Formula; Space group; Theory; Volume [Å³/atom]; measured
Sr₃V₂O₈; R3̄m; DFT (r2SCAN); 14.1; volume 14.10 Å³/atom (diffraction)